PBE0@PBE predicts that rutile tin dioxide (-1% biaxial strain parallel to (001)) has a theoretical direct gap E_g,dir of 3.654 eV. In the lab, unstrained SnO2 (rutile, P42/mnm) shows a band gap of 3.5 eV. LDA (VWN) gives Sc₅YN₆ (scandium yttrium nitride) (C2/m) a N(E) within ~0.4 eV of E_F of 0.045 states/eV per atom. DFT (r2SCAN) gives NaNiSbO₄ (Imma) a magnetic moment per atom of 0.00 μB/atom. DFT-LDA gives HfTiNO (R3m) a N(E) within ~0.2 eV of E_F of 0.420 states/eV per atom and a Fermi velocity averaged over the Fermi surface of 5.480 10⁵ m/s. optB86b-vdW predicts that ordered Ge₀.₁₂₅Si₀.₈₇₅ (Amm2) (+1% (100) biaxial strain, out-of-plane dimension fixed) has a hole conductivity effective mass (directional harmonic mean) of 0.196 m0. DFT (r2SCAN) predicts that the Ta-Al-W-Mo compound TaAlW₅Mo (R3m) has a volumetric mass density of 15.86 g/cc, a mean nearest-neighbour distance of 2.716 Å, a lattice parameter a of 4.490 Å, a unit-cell parameter c of 22.00 Å and a ⟨d_NN⟩ (Al site, 8-fold coordination) of 2.770 Å. DFT (r2SCAN) predicts that elpasolite cesium sodium yttrium chloride has an atomic volume of 30.9 A^3/atom. Measurements on it find a volume of 30.97 Å³/atom (diffraction). DFT (r2SCAN) gives SbS (P63/mmc) a volumetric mass density of 5.655 g/cc, a mean nearest-neighbour distance of 2.888 Å, a lattice parameter a of 3.614 Å, a unit-cell parameter c of 7.987 Å and a ⟨d_NN⟩ (Sb site, 6-fold coordination) of 2.888 Å. DFT-LDA gives WC-type MoN (P-6m2) (+2.4% biaxial strain in the (0001) plane) an atomic volume of 10.1 A^3/atom. Experimentally, unstrained MoN (P63mc) has a volume of 10.01 Å³/atom (diffraction). DFT (r2SCAN) gives Cd₆SeSTe₄ (P3) (+2.4% strain along [11̄00], no Poisson relaxation) a mean nearest-neighbour distance of 2.708 Å, a minimum first-shell distance around S of 2.573 Å and a maximum first-shell S–neighbour separation r_max of 2.626 Å. DFT-LDA gives MoSeTe (P-6m2) (-1% biaxial strain in the (0001) plane) a minimum optical phonon frequency ω_min at the Γ point (imaginary modes negative) of 30.77 cm⁻¹. HSE06@PBE gives M'-yttrium tantalate (P = 15 GPa) a theoretical direct gap E_g,dir of 6.373 eV. Measurements on YTaO4 (C2/c) at ambient pressure find a band gap of 5.0 eV (transmittance). PET-MAD-S 1.6 (machine-learned potential) predicts that ordered Ta₀.₂₅Nb₀.₇₅N (Pmm2) (remark: doubtful: it relaxed to a cell whose proportions differ from the given one's by over 8%; without LO-TO splitting) has a maximum zone-center phonon frequency (no LO-TO splitting) of 581 cm⁻¹. Stillinger-Weber (force field) predicts that ordered CdSe₀.₅S₀.₅ (P4̄m2) (+0.75% biaxial strain parallel to (001)) has a minimum optical phonon frequency ω_min at the Γ point (imaginary modes negative) of 117.6 cm⁻¹. DFT (r2SCAN) gives NaCl-type strontium sulfide (P = 3 GPa) a hole conductivity effective mass (directional harmonic mean) of 0.538 m0 and a melting point of 3161 K. Experiment gives SrS (cubic, Fm-3m) at ambient pressure a melting point of 2226 °C. DFT (PBEsol) gives SiTa (P6₃/mmc) (remark: doubtful: the cell is unstable against strain in DFT) a C11 of 145.2 GPa, a C12 of 230.6 GPa, a C13 of 182.8 GPa, a C33 of 338.2 GPa and a C44 of 140.5 GPa.